First-principles data

crystal; space group; case; method; result; experiment
O7Sc3V; C222_1, orthorhombic; vanadium-site Mo, 1 in 4; hybrid DFT (HSE06); "calculated largest eigenvalue gap in the neighborhood of the Fermi level 1.391 eV; calculated electronic gap between occupied and empty levels 1.352 eV; net spin magnetisation per cell 1 μB; largest single-site spin moment (m_max) 0.724 μB"; -
ilmenite-type zinc tin trioxide; R-3, rhombohedral; Zn-site Te, 1 in 8; DFT-PBEsol; "calculated largest eigenvalue gap in the neighborhood of the Fermi level 0.863 eV; calculated electronic gap between occupied and empty levels 0.863 eV"; undoped ZnSnO3 (R-3): optical gap = 3.7 eV (at an unstated temperature, by optical absorption)
MgC5P2H16O9Cl2; P-1, triclinic; neutral vacant C site (site 3 of 5), 70-atom cell; r²SCAN+D3(BJ); "calculated largest eigenvalue gap in the neighborhood of the Fermi level 5.126 eV; calculated electronic gap between occupied and empty levels 5.126 eV"; -
HgMgSe2; Pmn2_1, orthorhombic; neutral interstitial O atom, 32-atom cell; HSEsol; "calculated largest eigenvalue gap in the neighborhood of the Fermi level 1.235 eV; calculated electronic gap between occupied and empty levels 1.235 eV"; -